First-principles data

Crystal & Space group & System & expt. & Functional & Remark & Result \\
\hline
AlAuGa & F4̄3m & superlattice with 1/1 periodicity & - & PBE+D3(BJ) & - & ΔHf -0.29 eV atom⁻¹ \\
LaMg₂ & Fd3̄m & - & - & r2SCAN meta-GGA & - & density of electronic states g(E) within roughly 0.2 eV on either side of the Fermi level 0.781 states/eV per atom \\
rock-salt barium sulphide & Fm3̄m & - & volume 32.58 Å³/atom (diffraction) & PET-OMat-S+D3(BJ) (machine-learned potential) & - & volume per atom 32.6 Å³ per atom \\
zinc-blende BeS & F-43m & +0.5% uniaxial strain along [110] & - & DFT-LDA & - & E(ε) − E(0) 0.190 meV atom⁻¹; stress along the uniaxial loading direction (positive for tension) 0.877 GPa \\
body-centered cubic niobium metal & - & - & volume 17.98 Å³/atom (diffraction) & PET-OMAD-S (machine-learned potential) & - & volume per atom 17.5 Å³ per atom \\
Cu₂PtW & P4/mmm & - & - & DFT (PBEsol) & - & volume per atom 13.5 Å³ per atom \\
BGe₂Sc₂ & I4/mmm & - & - & rSCAN & - & density of electronic states g(E) within roughly 0.2 eV on either side of the Fermi level 0.486 states/eV per atom \\
Al₂BP₃ & I4̄m2 & - & - & DFT (PBEsol) & without LO-TO splitting & maximum zone-center phonon frequency (no LO-TO splitting) 640 1/cm \\
zinc-blende cadmium(II) telluride & F4̄3m & - & volume 34.01 Å³/atom (diffraction) & DFT-LDA & - & volume per atom 32.8 Å³ per atom \\
GaLi₂Rh & F4̄3m & using the Li₂AuGa cell parameters & - & DFT (PBEsol) & - & average nearest-neighbor distance 2.658 angstrom; average Rh-site bond length (8 nearest neighbors) 2.658 angstrom \\
Na (elemental sodium) & C2/m & - & Na (Im-3m): Grüneisen parameter 1.285 (derived from tabulated expansion, bulk modulus, density and specific heat); Na (phase not stated): linear thermal expansion coefficient 71 10⁻⁶/K (mean value, solid below melting point) & DFT (PBEsol) & doubtful & mean coefficient of linear thermal expansion at room temperature 50.53 ppm/K; Grüneisen coefficient at a temperature of 300 K 1.080 \\
alpha-titanium & - & -1.6% biaxial strain parallel to (0001) & - & GFN1-xTB (tight binding) & - & E(ε) − E(0) 8.090 meV atom⁻¹; average in-plane stress (σxx + σyy)/2 (tensile > 0) -4.629 GPa \\
NiAs-type IrSn & P6₃/mmc & -0.8% biaxial strain parallel to (0001) & - & DFT (PBEsol) & - & density of electronic states g(E) within roughly 0.2 eV on either side of the Fermi level 0.377 states/eV per atom; Fermi-surface average of vF 8.243 10⁵ m/s; orientationally averaged unscreened plasma frequency 6.426 eV; free-carrier plasma energy in the ab plane 6.952 eV; ħω_p,c 5.215 eV; bulk resistivity × MFP, directional mean 10.85 10⁻¹⁶ Ω m² \\
perovskite potassium tantalum oxide & - & uniaxially strained by -3% along [001] & - & PET-OMAD-S (machine-learned potential) & - & E(ε) − E(0) 16.32 meV atom⁻¹; stress along the uniaxial loading direction (positive for tension) -14.45 GPa \\
AlB2-type magnesium diboride & - & uniaxially strained by +1.6% along [0001] & - & CHGNet 0.3.0 (machine-learned potential) & - & E(ε) − E(0) 2.017 meV atom⁻¹; stress along the uniaxial loading direction (positive for tension) 4.013 GPa \\
CNTaTi & P3m1 & - & - & PET-OMat-S (machine-learned potential) & - & bulk modulus B 265 GPa \\
AgPt₂Ru & P3m1 & - & - & SevenNet-0 (machine-learned potential) & - & c44 17.20 GPa; VRH Poisson's ratio 0.415; aggregate compressional wave velocity VP 4.003 km s⁻¹; transverse sound velocity vt of the polycrystalline aggregate 1.523 km s⁻¹; ΘD (elastic) 205.3 K \\
moissanite-6H (carborundum) & - & uniaxially strained by +1.6% along [0001], zero transverse strain & - & GFN1-xTB (tight binding) & - & E(ε) − E(0) 3.955 meV atom⁻¹; stress along the uniaxial loading direction (positive for tension) 6.929 GPa \\
AlB₂N₂P & I4̄m2 & - & - & AM05 & - & electron effective mass m* 0.33 m₀ \\
D022 TiAl3 & I4/mmm & +1.6% uniaxial strain along [001] & - & EAM (force field) & doubtful: it relaxed to a cell whose proportions differ from the given one's by over 8%; without LO-TO splitting & maximum zone-center phonon frequency (no LO-TO splitting) 376 1/cm \\
B1 calcium sulphide & - & +1.5% equibiaxial strain in (001), other strain components zero & - & DFT (PBEsol) & - & average nearest-neighbor distance 2.816 angstrom; shortest S–neighbor distance in the first coordination shell 2.816 angstrom; longest S bond length in the first coordination shell 2.858 angstrom \\
ZnO (zinc(II) oxide) & F4̄3m & +1.2% biaxial strain parallel to (001) & unstrained ZnO (P63mc): highest zone-centre phonon 551.7 cm⁻¹ (single crystal, 10 K, inelastic neutron scattering) & Tersoff (force field) & without LO-TO splitting & maximum zone-center phonon frequency (no LO-TO splitting) 693 1/cm \\
cooperite (platinum monosulfide) & - & - & - & DFT (PBEsol) & - & c44 28.54 GPa; VRH Poisson's ratio 0.395; aggregate compressional wave velocity VP 4.343 km s⁻¹; transverse sound velocity vt of the polycrystalline aggregate 1.812 km s⁻¹; ΘD (elastic) 231.6 K \\
LiCu & P4/mmm & - & - & r2SCAN meta-GGA & doubtful: it includes the strain energy of another functional's geometry & ΔE_mix vs. Fm3̄m Li and Fm3̄m Cu 39.73 meV atom⁻¹ \\
W2NbC3 & P-6m2 & - & - & DFT (PBE) & - & density of electronic states g(E) within roughly 0.2 eV on either side of the Fermi level 0.366 states/eV per atom \\
AlAs₂Ga₂N & I4̄m2 & -1% biaxial strain parallel to (001) & - & DFT (PBE) & - & E(ε) − E(0) 1.722 meV atom⁻¹; average in-plane stress (σxx + σyy)/2 (tensile > 0) -1.388 GPa \\
zinc-blende aluminium antimonide & - & - & shear modulus 33 GPa (polycrystal, 298 K), Young's modulus 79.4 GPa (zincblende, isotropic polycrystal average), C11 87.7 GPa, C12 44.27 GPa (single crystal, 300 K), C44 41.6 GPa (cubic ZnS structure) & DFT-LDA & - & Hill shear modulus 30.39 GPa; Hill-averaged Young's modulus 77.28 GPa; c11 84.41 GPa; c12 42.42 GPa; c44 38.93 GPa \\
ScCdGe & P63mc & - & - & SevenNet-l3i5 (machine-learned potential) & - & c44 28.57 GPa; VRH Poisson's ratio 0.375; aggregate compressional wave velocity VP 3.916 km s⁻¹; transverse sound velocity vt of the polycrystalline aggregate 1.749 km s⁻¹; ΘD (elastic) 214.8 K \\
Ag₂NiRh & P4/mmm & - & - & DFT (PBEsol) & - & ΔHf 0.32 eV atom⁻¹ \\
γ-titanium monoaluminide & - & external pressure of 8 GPa & TiAl (tetragonal P4/mmm): a = 2.831, c = 4.067 Å (phase in multiphase Ta-doped Ti-Al alloy, XRD Rietveld refinement); TiAl (γ, P4/mmm) at ambient pressure: density 3.83 g/cm³ & DFT (PBEsol) & - & a-axis lattice constant 2.743 angstrom; lattice parameter c 3.951 angstrom; mass density 4.180 g/cm³; average nearest-neighbor distance 2.743 angstrom; shortest Al–neighbor distance in the first coordination shell 2.743 angstrom; longest Al bond length in the first coordination shell 2.769 angstrom \\
B₃N₂P & I4̄m2 & - & - & HSE06@PBE & - & calculated energy gap 2.19 eV \\
4H-germanium & - & starting from the P63/mmc structure & Ge (Fd-3m): shear modulus 54.5 GPa (isotropic aggregate from single-crystal elastic data), Young's modulus 130 GPa & PET-OMAD-S (machine-learned potential) & - & Hill shear modulus 40.67 GPa; Hill-averaged Young's modulus 100.2 GPa; c11 119.0 GPa; c12 37.38 GPa; c13 29.36 GPa; c33 131.1 GPa \\